Calculated properties

With rev-vdW-DF2, we obtain for TbH2Br [R-3m, No. 166] an enthalpy of formation of -1.14 eV per atom. With r²SCAN, we obtain for Y3Pd5 [P-62m, No. 189] a shear modulus of elasticity of 29 GPa and a Young's modulus of 81 GPa. With HSE06, we obtain for FeSbSe [P2_1/c, No. 14] a calculated Eg (direct) of 1.45 eV and a calculated Eg^SOC of 1.17 eV. Calculations on cinnabar HgTe with r²SCAN yield a calculated Eg (direct) of 1.11 eV. When HgTe (F-43m) is measured, the band gap is 0.0 eV (300 K). Calculations on Y4N3 [R-3m, No. 166] with r²SCAN yield a volumetric mass density of 5.42 g/cm^3, an E_hull (compound itself excluded from the hull) of 18 meV per atom, a cohesive energy Ec of 6.07 eV per atom and a DOS at EF of 0.25 per eV per atom. Calculations on chalcopyrite CuGaSe2 [I-42d, No. 122] with HSE06 yield a calculated Eg (direct) of 1.35 eV and a calculated Eg^SOC of 1.29 eV. Measurements on it find a band gap of 1.64 eV (chalcopyrite, direct) and a band gap of 1.67 eV (chalcopyrite, direct). With HSE06+D3, we obtain for AgInTe2 chalcopyrite a V/N of 32.3 Å3/atom. In experiments on AgInTe2 (I-42d), the volume is 33.02 Å³/atom (diffraction). Calculations on Tm5Rh4Si10 [P4/mbm, No. 127] with r²SCAN yield an enthalpy of formation of -0.92 eV per atom. Calculations on SrCuSF [P4/nmm] with r2SCAN+rVV10 yield a magnetic moment of 0.00 μB per atom. With G0W0 from r2SCAN, with the vacuum from r2SCAN, we obtain for the (110) surface of BaZn2Si2O7 [Cmcm] (remark: about 1.4 eV less on a face of like energy) a depth of the G0W0 conduction band minimum below the vacuum level at the most stable surface of 2.52 eV and a G₀W₀ ionization energy (IE) of the lowest-energy facet of 8.95 eV. Calculations on O_i in rock-salt CdS with r²SCAN yield an O binding energy (one added atom) of 0.61 eV, an effective volume of one added oxygen atom of 13.1 Å^3 and a change in total magnetic moment of the cell on adding one O atom of 0.00 Bohr magnetons. Calculations on the (100) Hf2Ti3Ge4 surface [P2_1/c, No. 14] with r²SCAN yield a work function φ of 4.89 eV.